Crystal	Symmetry	System	expt.	Theory	Bulk elastic modulus [GPa]
Nb5C2N3	Immm	-	-	PET-OMAD-S (machine-learned potential)	291
B1 titanium(IV) carbide	-	-	bulk modulus = 242 GPa (NaCl structure, from elastic constants)	GGA-PBEsol	271
AgAsS2	R-3m	-	-	PBE+D3(BJ)	82
L12 Ni3Fe	Pm-3m	-	-	GGA-PBEsol	226
V3FeSi4	R3	-	-	MACE-MPA-0 (machine-learned potential)	158
CaFeO2	P4/mmm	on the lattice of CaCuO2	-	GGA-PBEsol	118
ordered W0.25Mo0.75S2	P-6m2	-	-	PET-OMat-S+D3(BJ) (machine-learned potential)	59
GaAl5P3As3	Cm	-	-	PET-MAD-S 1.6 (machine-learned potential)	73
MnFeGa2F10	C2/m	-	-	GGA-PBE	88
LiAlPtSn	F-43m	on the lattice of LiMgPtSn	-	MACE-MPA-0 (machine-learned potential)	76
rock-salt HfC	Fm-3m	-	bulk modulus = 241 GPa (298 K)	AM05	256
tantalum(III) nitride	P63/mmc	-	TaN (P-6m2): bulk modulus = 369 GPa (powder, synchrotron XRD in a diamond anvil cell to 41 GPa)	GGA-PBE	337
In2AlPAs2	I-4m2	-	-	PET-OMat-S+D3(BJ) (machine-learned potential)	63
Zr2VRu3Si3	Amm2	-	-	PET-OMat-S (machine-learned potential)	187
Y2Ru3Fe3Si4	P2/m	-	-	PET-OMat-S (machine-learned potential)	155
bcc elemental potassium	-	-	bulk modulus = 3.2 GPa (bcc, 298 K)	GGA-PBEsol	4